Computed values

We ran r2SCAN on Ag<sub>2</sub>Zn<sub>5</sub>Al (I4/mmm) (started as I4/mmm) and found that its theoretical band-gap energy is 0.00 eV. When Nb3Ni2Si3Ge (Cm) is calculated with HSE06, the theoretical band-gap energy is 0.00 eV. When Ag<sub>2</sub>HfS<sub>2</sub>Se (C2/m) (-1% uniaxial strain along [010]) is calculated with r2SCAN, the theoretical band-gap energy is 1.31 eV. We ran rSCAN on hcp Cd (P63/mmc) (at 1.5 GPa) and found that its theoretical band-gap energy is 0.00 eV. In experiments on Cd (P63/mmc) at ambient pressure, the band gap is 0 eV (a metal, no gap).